We ran PBEsol on a neutral Ge vacancy in zinc-blende SiGe in F-43m (32-atom cell) and found that its average outward displacement of the defect's nearest neighbors is -0.280 angstrom and its largest displacement of a host atom is 0.280 angstrom.
We ran PW91 on substitutional gold on the magnesium site (12-fold site) in Mg2In in P-62m (16.7% Au) and found that its mean density of states in a window of roughly ±0.4 eV centred on EF is 0.382 states/eV per atom.
We ran HSE06@PBE on a sheet of Hf2SSe3 in P-3m1 (2 layers) and found that its VBM depth below vacuum is 6.1 eV.
When a 2D sheet of NbSSe in P-3m1 (1 layer) is calculated with LDA (remark: doubtful: it includes the strain energy of another functional's geometry), the E_form is -1.0 eV/atom.
We ran LDA on the (11-20) surface of ordered Cd0.5Hg0.5S0.5Se0.5 in P3m1 (6.4 Å film) (remark: doubtful: it includes the strain energy of another functional's geometry) and found that its E_surf is 0.4 J m⁻².
When a 2D sheet of Pt3Se5S is calculated with r2SCAN (remark: doubtful), the electron affinity is 4.5 eV.
When norsethite BaMgC2O6 in R-3m is calculated with PBEsol, the volume is 12 Å3/atom. Measurements on it find a volume of 12.21 Å³/atom (diffraction).
When SnSi2 in I-4m2 is calculated with PBE, the E_form is 0.1 eV/atom.
We ran PET-OMat-S (machine-learned potential) on a neutral indium-site vacancy (next to 3 As and 1 Sb) in ordered InAs0.5Sb0.5 in R3m (32-atom cell, from the pure elements) and found that its E_form is 2.7 eV.
When a 2D sheet of SnSSe in Cm (1 layer) is calculated with PET-OMat-S+D3(BJ) (machine-learned potential), the cleaving energy is 0.3 J m⁻².
We ran MACE-MPA-0 (machine-learned potential) on a neutral hafnium antisite on the vanadium site in C15 HfV2 (24-atom cell, V-rich) and found that its E_form is 0.4 eV.
We ran r2SCAN+D3(BJ) on ordered AlP0.25As0.5Sb0.25 in Pm and found that its calculated widest gap in the density of states around EF is 1.287 eV and its calculated energy of the lowest unoccupied state relative to the highest occupied state is 1.287 eV.
When InAl2P2As in P3m1 is calculated with PBEsol, the elastic constant C13 is 40.97 GPa, the elastic constant C33 is 142.9 GPa and the elastic constant C44 is 33.28 GPa.
We ran PBE on Pb substituting for Ta (site 2 of 2) in Hf2Ta2NbC5 in Cm (1 in 6) (remark: doubtful: it relaxed to a cell whose proportions differ from the given one's by over 8%) and found that its mean density of states in a window of roughly ±0.4 eV centred on EF is 0.271 states/eV per atom.
When a neutral B-on-P antisite in AlBNP in P3m1 (under -1% of biaxial strain in the (0001) plane (on the ordered crystal's own axes), 36-atom cell, from the pure elements) is calculated with PBE+D3 (remark: doubtful: it includes the strain energy of another functional's geometry), the E_form is 3.0 eV.
When the (010) surface of disodium telluride in Pnma (7.2 Å film) is calculated with PBE, the mean nearest-neighbour (NN) spacing is 3.029 angstrom, the z_max − z_min of the slab's atomic positions is 5.376 angstrom and the shortest interatomic distance is 2.980 angstrom.